Simulation summary

compound & space group & case & experiment & functional & remark & result \\
\hline
LiH & R3m & -1.5% biaxial strain in the (0001) plane & unstrained LiH (Fm-3m): highest zone-centre phonon 590.4 cm⁻¹ (zone-centre TO phonon) & r2SCAN+D4 & without LO-TO splitting & highest-frequency Γ mode without LO–TO splitting 1193 cm-1 \\
Ce$_2$Fe$_3$CoP$_4$ & C222 & - & - & PBEsol & - & average nearest-neighbor distance around Co (CN = 4) 2.191 Å \\
ZrPd$_6$Pt$_2$ & Immm & - & - & AM05 & doubtful: it includes the strain energy of another functional's geometry & formation energy from the elements -0.45 eV/atom \\
Pt$_3$Pd & I4/mmm & - & - & rMS-RPBEl & - & density of states within about 0.2 eV of the Fermi energy 1.730 states/eV per atom; average Fermi velocity 3.278 10⁵ m/s \\
BaCa$_2$S$_3$ & Immm & - & - & PBEsol & - & CBM effective mass 0.47 mₑ \\
Mg3HgS4 & P-43m & at 3 GPa & - & PBEsol & - & lowest zone-center optical phonon frequency (negative if imaginary) 46.22 cm-1; average lattice thermal conductivity at room temperature 3.617 W/mK; direction-averaged lattice contribution to the thermal conductivity at room temperature with every element isotopically pure 3.662 W/mK \\
Na2WO2F4 & C2/m & - & - & r²SCAN & - & lowest zone-center optical phonon frequency (negative if imaginary) -110.0 cm-1; ⟨ε$_∞$⟩ 2.307; zero-frequency electronic refractive index (directional average) 1.519 \\
SrRh$_3$Zn$_2$ & P6/mmm & - & - & r²SCAN & - & bulk resistivity × MFP, c direction 14.31 10⁻¹⁶ Ω m² \\
Ag$_3$NbS$_2$Te$_2$ & C2 & - & - & PBEsol & doubtful: the gap is so narrow that the bands may be inverted & CBM effective mass 0.58 mₑ \\
TiAs & P6$_3$/mmc & at 5 GPa & - & LDA & - & density of states within about 0.2 eV of the Fermi energy 0.384 states/eV per atom \\
Zn2Au2LaMg & P-3m1 & - & - & PET-OMat-S (machine-learned potential) & - & V/N 20.9 Å³/atom \\
ScAlCO & P6$_3$mc & - & - & r²SCAN & - & formation energy from the elements -1.98 eV/atom \\
AuBa2N & R-3m & - & - & r²SCAN & doubtful & hole effective mass (harmonic mean over directions) 0.545 mₑ \\
Hg3Zn3Se4Te2 & Cm & at 2 GPa & - & r²SCAN & without LO-TO splitting & highest-frequency Γ mode without LO–TO splitting 217 cm-1 \\
Ag6Ga & C2/m & - & - & r²SCAN & - & formation energy from the elements 0.01 eV/atom \\
B2PN & R3m & - & - & PBE0 & - & computed E$_{gap}$ 1.90 eV \\
VGaO$_3$ & R$\bar{3}$ & on the lattice of VAlO3 & - & r²SCAN & - & density of states within about 0.2 eV of the Fermi energy 0.185 states/eV per atom; spin polarization around the Fermi energy 100 %; maximum local spin moment 1.587 μ_B \\
Au$_2$ZnGeSe$_4$ & I$\bar{4}$ & - & - & r²SCAN & - & ρ 7.187 g/cm3; mean NN distance 2.464 Å; cell length a 5.901 Å; cell length c 11.25 Å; average nearest-neighbor distance around Au (CN = 4) 2.602 Å \\
SrMg$_2$In$_2$ & I4/mmm & - & - & PBEsol & - & V/N 27.7 Å³/atom \\
MgLaPdSi$_2$ & I$\bar{4}$m2 & - & - & r²SCAN & - & V/N 19.3 Å³/atom \\
TiPd$_2$Zn & I4/mmm & - & - & r²SCAN & - & formation energy from the elements -0.64 eV/atom \\
CsCl$_2$ & I4/mmm & - & - & HSE06 & - & computed E$_g$^dir 3.432 eV \\
Ag$_2$AlBSe$_4$ & I$\bar{4}$ & - & - & PBEsol & - & Voigt–Reuss–Hill shear modulus 17.81 GPa; E$_{VRH}$ 49.36 GPa; highest Γ-point phonon frequency of the simulation cell 544.8 cm-1; Hill-averaged Poisson ratio 0.386; longitudinal wave speed c$_L$ in a polycrystal 4.157 km/s; transverse elastic wave velocity in the polycrystal 1.792 km/s \\
Mn$_2$CoSn & F$\bar{4}$3m & +2% biaxial strain in the (111) plane, other dimensions held & - & r²SCAN & doubtful: the run may have ended in a false, metastable or unconverged electronic or spin state & spin polarization around the Fermi energy 90.12 %; maximum local spin moment 3.946 μ_B \\